First-principles data

Task: estimate the r2SCAN result for orthorhombic In3Zn3Co3Zr2Hf in Imm2, no. 44 (remark: without LO-TO splitting).
Answer: highest Γ-point phonon frequency 232 cm^-1

Q: What does SevenNet-l3i5 (machine-learned potential) give for Mg2HgZn3Se6 in P3m1 (remark: without LO-TO splitting)?
A: The highest Γ-point phonon frequency is 296 cm^-1.

Q: What does r2SCAN give for WC-type MoN in P-6m2, no. 187 (remark: without LO-TO splitting)?
A: The highest Γ-point phonon frequency is 504 cm^-1.

Task: estimate the PET-OMat-S (machine-learned potential) result for trigonal WTaSiC3 in P3m1, no. 156 (remark: without LO-TO splitting).
Answer: highest Γ-point phonon frequency 719 cm^-1

Q: What does r2SCAN give for Ga2Te3 in I41md (-1.5% biaxial strain in the (001) plane) (remark: without LO-TO splitting)?
A: The highest Γ-point phonon frequency is 258 cm^-1.

Q: What does PBEsol give for cubic IrScMgSi in F-43m, no. 216 (remark: without LO-TO splitting)?
A: The highest Γ-point phonon frequency is 350 cm^-1.

Q: What does MACE-MPA-0 (machine-learned potential) give for Na2YBiSe4 in P2/m (on the lattice of Na2AcBiSe4) (remark: without LO-TO splitting)?
A: The highest Γ-point phonon frequency is 188 cm^-1.

Q: What does r2SCAN+D3(BJ) give for MoSTe in Cm (-3% uniaxial strain along [010]) (remark: without LO-TO splitting)?
A: The highest Γ-point phonon frequency is 419 cm^-1.

Task: estimate the PET-OMat-S+D3(BJ) (machine-learned potential) result for Li2AcAlSe3S in Cm (remark: without LO-TO splitting).
Answer: highest Γ-point phonon frequency 436 cm^-1

Q: What does PET-OMAD-S (machine-learned potential) give for cubic IrPTe in P213, no. 198 (remark: without LO-TO splitting)?
A: The highest Γ-point phonon frequency is 372 cm^-1.

Task: estimate the r2SCAN result for monoclinic Li2Rb2GeO4 in C2/m, no. 12 (on the lattice of Rb2Li2PbO4) (remark: without LO-TO splitting).
Answer: highest Γ-point phonon frequency 670 cm^-1

Q: What does PBEsol give for Heusler InNi2Mg (remark: without LO-TO splitting)?
A: The highest Γ-point phonon frequency is 287 cm^-1.

Q: What does PET-MAD-S 1.6 (machine-learned potential) give for orthorhombic PtRuMoTa in Pmmm, no. 47 (remark: without LO-TO splitting)?
A: The highest Γ-point phonon frequency is 216 cm^-1.

Q: What does BEEF-vdW give for tetragonal InSc2Ag in P4/mmm, no. 123 (on the lattice of MgSc2In) (remark: without LO-TO splitting)?
A: The highest Γ-point phonon frequency is 204 cm^-1.

Q: What does PBEsol give for cubic perovskite TaKO3 (+1.8% shear strain between [001] and [110]) (remark: without LO-TO splitting)?
A: The highest Γ-point phonon frequency is 536 cm^-1.
When unstrained TaKO3 (Pm-3m) is measured, the highest zone-centre phonon is 543 cm⁻¹ (powder, 300 K, infrared reflectivity).

Task: estimate the r2SCAN result for trigonal CoBaAsO6 in P312, no. 149 (on the lattice of BaRhAsO6) (remark: without LO-TO splitting).
Answer: highest Γ-point phonon frequency 689 cm^-1

Task: estimate the PET-MAD-S 1.6 (machine-learned potential) result for Ca4Cu3AuGa2 in Cm (-1% biaxial strain in the (001) plane) (remark: without LO-TO splitting).
Answer: highest Γ-point phonon frequency 217 cm^-1

Task: estimate the r2SCAN result for Zn3Ag in Cmmm (remark: without LO-TO splitting).
Answer: highest Γ-point phonon frequency 198 cm^-1

Task: estimate the HSE06 result for tetragonal Ga2AlGe in P4/mmm, no. 123 (remark: without LO-TO splitting).
Answer: highest Γ-point phonon frequency 210 cm^-1

Task: estimate the r2SCAN result for rhombohedral PtAg2F6 in R-3, no. 148 (+0.75% shear strain between [1-100] and [0001]) (remark: without LO-TO splitting).
Answer: highest Γ-point phonon frequency 573 cm^-1

Q: What does HSE06 give for cubic AgNaK2F6 in Fm-3m, no. 225 (remark: doubtful: the cells may be in different spin or electronic states, so their differences needn't come from the stated change; without LO-TO splitting)?
A: The highest Γ-point phonon frequency is 468 cm^-1.

Q: What does LDA give for trigonal Ti2ZrSe6 in P-3m1, no. 164 (-3.6% uniaxial strain along [1-100]) (remark: without LO-TO splitting)?
A: The highest Γ-point phonon frequency is 318 cm^-1.

Q: What does r2SCAN give for trigonal Ag2SrS2 in P-3m1, no. 164 (remark: without LO-TO splitting)?
A: The highest Γ-point phonon frequency is 258 cm^-1.

Q: What does r2SCAN+D4 give for trigonal K3ClBr2 in P-3m1, no. 164 (remark: without LO-TO splitting)?
A: The highest Γ-point phonon frequency is 171 cm^-1.